Compound	Symmetry	System	Functional	Remark	Result	observed
CuAl2-type FeGe2	-	-	r2SCAN0	-	E_f 0.2 eV per atom	-
cubic Br4Ti	-	-	r2SCAN	-	E_f -1.4 eV per atom	formation enthalpy -617.98 kJ/mol, or -1.281 eV/atom (298 K)
BaEr2O5Zn	Pnma, no. 62	-	r2SCAN0	-	average volume per atom 13 A^3/atom	volume 13.70 Å³/atom (diffraction)
K2O2	Cmce, no. 64	-	PBE	-	E_f -1.1 eV per atom	formation enthalpy -494.1 kJ/mol (298.15 K)
rocksalt CsH	-	-	r2SCAN+D3	-	E_f -0.3 eV per atom	formation enthalpy -49.9 kJ/mol (NaCl type, 298 K)
Al20LaTi2	Fd-3m, no. 227	-	r2SCANh	-	net spin moment 0.0 μB/atom	-
Au	Fm-3m	-	SCAN	-	C33 179 GPa; C44 22.1 GPa; C66 22.1 GPa	C44 42 GPa (fcc)
Ru2TiGe	Fm-3m	-	vdW-DF-cx	-	average volume per atom 14 A^3/atom	-
bcc Ta	-	-	LDA	-	compressional wave velocity v_p 4.22 km/s; shear wave velocity 1.98 km/s; Θ_D 257 K	longitudinal speed of sound 4.1 km/s (polycrystal, 293 K), transverse speed of sound 2.09 km/s, Debye temperature 240 K (compiled low-temperature limit)
Cs2O12TeW3	P63, no. 173	-	BLYP	-	bulk modulus B 41 GPa	-
CaWO4	I41/a	-	PBE+U	-	ε(0) 12	static permittivity 10 (ceramic, microwave frequency)
rocksalt SeSr	Fm-3m, no. 225	-	PBE+D3	-	high-frequency dielectric constant ε_∞ 5.25	electronic permittivity 4.8 (rock-salt)
L21 GaMn2V	-	-	r2SCANh	-	unit-cell edge length a 6.163 Å	a = 5.895 Å (polycrystal, 295 K, neutron diffraction)
tetragonal Si2W	-	-	HSE06+D3	-	bulk modulus B 265 GPa	bulk modulus 222 GPa
BaO11V6	P63/mmc, no. 194	-	HSEsol	-	calculated energy band gap 1.5 eV	-
CdCsSe3Tb	Cmcm, no. 63	-	r2SCAN+D4	-	unit-cell edge length a 4.267 Å; lattice parameter b 15.977 Å; unit-cell parameter c 11.131 Å	a = 4.261, b = 15.832, c = 11.11 Å (153 K, diffraction, on the paper's own axes)
chalcopyrite As2SnZn	I-42d, no. 122	at the r2SCAN+rVV10 geometry	LC-ωPBE	-	calculated direct gap E_g^dir 4.85 eV	band gap 0.73 eV
rocksalt IRb	Fm-3m, no. 225	-	PBE0	without LO-TO splitting	maximum zone-center phonon frequency (no LO-TO splitting) 68 cm^-1	IRb (Fm-3m): highest zone-centre phonon 76 cm⁻¹ (film, far-infrared transmission)
Cr2O3	R-3c, no. 167	-	revPBE	the highest polar mode's	TO phonon wavenumber at the Brillouin zone centre 567 cm^-1	-
Sr-åkermanite (MgO7Si2Sr2)	-	r²SCAN-relaxed geometry	LAK	-	calculated energy band gap 5.3 eV	optical gap 7.29 eV (powder, 10 K, host exciton peak in synchrotron VUV excitation spectrum)
CeCo3B2	P6/mmm	-	vdW-DF3-opt2	-	average volume per atom 11 A^3/atom	volume 11.23 Å³/atom (diffraction)
PtTe	R-3m	-	RPBE	-	unit-cell edge length a 4.041 Å; unit-cell parameter c 21.404 Å	a = 3.958, c = 19.819 Å (295 K, powder X-ray diffraction)
δ-Er2S3	-	-	revTPSS	-	unit-cell edge length a 10.097 Å; lattice parameter b 3.963 Å; unit-cell parameter c 17.446 Å; ∠(a, c) 98.71 degrees	-
B4Fe3GdO12	R32, no. 155	-	r2SCAN	-	E_f -2.4 eV per atom	-
AlFe	Pm-3m, no. 221	-	r2SCAN+D3	-	average volume per atom 12 A^3/atom	volume 12.32 Å³/atom (diffraction)
demicheleite-(Br) (BiBrS)	-	-	rev-vdW-DF2	-	unit-cell edge length a 8.224 Å; lattice parameter b 4.070 Å; unit-cell parameter c 9.838 Å	a = 8.02, b = 4.01, c = 9.7 Å (diffraction, on the paper's own axes)
Cs2In2O16Te6	P-1, no. 2	-	LAK	-	unit-cell edge length a 5.882 Å; lattice parameter b 7.838 Å; unit-cell parameter c 11.472 Å; lattice angle α 79.92 degrees; ∠(a, c) 89.34 degrees; interaxial angle gamma 69.46 degrees	-
chalcopyrite CuAlSe2	I-42d	-	RPBE	-	calculated direct gap E_g^dir 0.82 eV	band gap 2.7 eV (chalcopyrite, 298 K)
CsGdHgSe3	Cmcm, no. 63	-	vdW-DF2	-	average volume per atom 35 A^3/atom	volume 31.44 Å³/atom (153 K, diffraction)
Cr3Si	Pm-3n	-	HSE06	-	E_f -0.1 eV per atom	formation enthalpy -30 kcal/mol (298 K)
CsCuS3Zr	Cmcm, no. 63	-	r2SCAN	-	E_f -1.5 eV per atom	-
MnP-type NiSi	Pnma, no. 62	-	revPBE+D3	-	average volume per atom 12 A^3/atom	volume 12.15 Å³/atom (diffraction)